Simulation summary

Formula  Symmetry  Theory  Result  lab value
Ca₃CuSi₅  P6̄2m  DFT-r2SCAN  mass density 2.97 g/cm3; energy above the lowest-energy combination of other phases 12 meV/atom; cohesive energy 4.23 eV/atom; electronic DOS g(E_F) 0.24 per eV per atom  -
CF  P3̄m1  DFT-HSE06  calculated VBM–CBM gap 4.69 eV  CF (fluorographene): optical gap = 3.1 eV (fluorinated graphene paper, approximate, optical transmission)
GaBP₂O₈  I4̄  DFT-r2SCAN  mean atomic volume 12.5 Å3/atom  -
TmAgF₄  P4/nbm  DFT-r2SCAN  mean atomic volume 13.8 Å3/atom  -
Ti₅Sn₂S₁₂  C2/m  r²SCAN+rVV10  mass density 3.46 g/cm3; cohesive energy 4.88 eV/atom  -
Fe₂Ir  P4/nmm  DFT-r2SCAN  maximum local magnetic moment 3.25 μ_B; saturation magnetization 2.08 T; magnitude of the spin polarization at the Fermi level 25 %; energy gain of the FM state over the most stable alternative spin configuration 35 meV per magnetic atom  -
Na2Ni3MnO8  C2/m  DFT-r2SCAN  mean atomic volume 11.1 Å3/atom  -
Ra₂Fe₂O₅  I4/mmm  r²SCAN+U  mean atomic volume 15.3 Å3/atom  -
K₂Li₄S₃  I4/mmm  G0W0 from r²SCAN, before the exciton  calculated G₀W₀ quasiparticle gap (excitonic effects neglected) 5.51 eV  -
LaPt₂O₄  I4₁/a  DFT-PBE  ΔH_f -1.59 eV/atom  -
CdHfO3  Pnma  DFT-r2SCAN  mean atomic volume 12.4 Å3/atom  -
α-Se₂Br₂  -  r²SCAN+rVV10  mean atomic volume 29.9 Å3/atom  volume = 31.48 Å³/atom (diffraction)
Li₂SO₄·H₂O  P2₁  DFT-PBE  ΔH_f -1.64 eV/atom  formation enthalpy = -414.2 kcal/mol for Li2SO4(H2O) (298 K)
KCuNiO₃  P4₁22  a test of r²SCAN's magnetic order (no splitting calculated)  average altermagnetic spin splitting (HSE06) 0.000 eV  -
TaSbIF₇  P2₁  r²SCAN+rVV10  ΔH_f -2.78 eV/atom  -
YNiPdIn  F4̄3m  DFT-r2SCAN  ΔH_f -0.59 eV/atom  -